1. iridium indium oxide (IrInO<sub>4</sub>) (P2<sub>1</sub>/c): HISS (remark: doubtful) calculated direct band gap 1.319 eV
2. rubidium lithium yttrium chloride (Rb<sub>2</sub>LiYCl<sub>6</sub>) (Fm-3m): mBEEF calculated direct band gap 5.770 eV
3. calcium cadmium oxide (Ca<sub>3</sub>CdO<sub>4</sub>) (Pmmm), -1% biaxial strain parallel to (001): DD-r2SCANH calculated direct band gap 5.459 eV
4. Sc2GaAlN4 (P2/m), +1% uniaxial strain along [100]: HSE06 hybrid DFT calculated direct band gap 2.312 eV
5. CsPdO<sub>6</sub>Br (P312): evGW0@PBEsol calculated direct band gap 3.358 eV
6. CsRbH<sub>2</sub>Br<sub>4</sub> (I422): GW (G₀W₀@r2SCAN) calculated direct band gap 7.023 eV
7. cesium magnesium hydride (Cs<sub>2</sub>MgH<sub>4</sub>) (I4/mmm): HSE06 hybrid DFT calculated direct band gap 4.249 eV
8. indium aluminum arsenide (InAl<sub>3</sub>As<sub>4</sub>) (P-43m), +0.8% strain applied along the [001] axis: HSE06 hybrid DFT calculated direct band gap 2.181 eV
9. S (Cmcm), at 6 GPa: TPSSh calculated direct band gap 1.428 eV
10. LiNbRhTl (F-43m): WC calculated direct band gap 0.936 eV
11. CaTiN2 (I-42d), on the lattice of CaSnN2: DFT (PBEsol) calculated direct band gap 2.544 eV
12. alpha-Ge<sub>3</sub>N<sub>4</sub>, +3.6% biaxial strain parallel to (11-20): DFT (PBEsol) calculated direct band gap 1.800 eV
13. ScSbO<sub>4</sub> (Cmmm), -2% biaxial strain parallel to (010): HSE06 hybrid DFT calculated direct band gap 3.844 eV
14. rubidium indium iodide (RbIn<sub>4</sub>I<sub>5</sub>) (I4/m): RS-DDH calculated direct band gap 2.666 eV
15. PbSbO2I (I4mm): evGW0@r2SCAN calculated direct band gap 2.882 eV; vs expt.: PbSbO2I (alloy, I4/mmm): band gap = 2.48 eV (UV/Vis diffuse reflectance)
16. indium gallium aluminum phosphide (InGa<sub>2</sub>AlP<sub>4</sub>) (P-42m), ε<sub>biax</sub> = +1% in the (001) plane, all other strains zero: HSE06 hybrid DFT calculated direct band gap 2.130 eV
17. KSnP (R3m): r2SCAN meta-GGA calculated direct band gap 1.262 eV
18. potassium strontium iodide (KSrI<sub>3</sub>) (Cmcm): HSE06 hybrid DFT calculated direct band gap 4.800 eV
19. Hg2CdTeSSe (P2_1): HSE06 hybrid DFT calculated direct band gap 0.701 eV
20. PNO (I2<sub>1</sub>2<sub>1</sub>2<sub>1</sub>), ε<sub>biax</sub> = -3% in the (010) plane, all other strains zero: HSEsol calculated direct band gap 7.103 eV
21. Pb2H2O2ClBr (P3m1): r2SCAN meta-GGA calculated direct band gap 3.776 eV
22. tungsten molybdenum selenide (W<sub>3</sub>MoSe<sub>8</sub>) (P-6m2): MN12-SX calculated direct band gap 1.583 eV
23. LiZn2GaSe4 (I-42m): HISS calculated direct band gap 3.218 eV, hole eff. mass (directional harmonic avg.) 0.431 m_e, Voigt–Reuss–Hill shear modulus 26.58 GPa, E<sub>Hill</sub> 68.66 GPa, C<sub>11</sub> 76.93 GPa, C<sub>12</sub> 40.77 GPa
24. chalcopyrite ZnSiP2 (I-42d), +1.6% uniaxial strain along [100], other dimensions held: HSE06 hybrid DFT calculated direct band gap 2.010 eV, strain energy 2.072 meV per atom, uniaxial normal stress (compression negative) 2.277 GPa; vs expt.: unstrained ZnSiP2 (I-42d): smallest direct gap = 2.96 eV (298 K)
25. HAlS<sub>2</sub> (R3m): SCAN+rVV10 calculated direct band gap 3.901 eV
26. HfZr2TiO8 (Cmm2): evGW0@r2SCAN calculated direct band gap 4.970 eV
27. lithium strontium titanium oxide (Li<sub>2</sub>SrTiO<sub>4</sub>) (I-42m), lattice parameters set to Li<sub>2</sub>BaTiO<sub>4</sub> values: HSE06 hybrid DFT calculated direct band gap 6.421 eV
28. magnesium zinc oxide (MgZnO<sub>2</sub>) (P-3m1), at 20 GPa: HSE06 hybrid DFT calculated direct band gap 4.307 eV; vs expt.: MgZnO2 (alloy, P63mc): band gap = 4.5 eV (film)
29. potassium cadmium chloride (K<sub>3</sub>Cd<sub>2</sub>Cl<sub>7</sub>) (I4/mmm): r2SCAN+rVV10 calculated direct band gap 3.739 eV
30. Tl<sub>2</sub>HSeBr (P2<sub>1</sub>/m), +1.2% biaxial strain parallel to (001): r2SCAN meta-GGA calculated direct band gap 1.963 eV
31. rubidium silver gold selenide (RbAgAu<sub>2</sub>Se<sub>2</sub>) (C2/m), lattice parameters set to CsAgAu<sub>2</sub>Se<sub>2</sub> values: HISS calculated direct band gap 2.960 eV
32. potassium sodium thallium iodide (KNaTl<sub>2</sub>I<sub>4</sub>) (P2/m), +3% strain applied along the [100] axis: revM11 calculated direct band gap 7.648 eV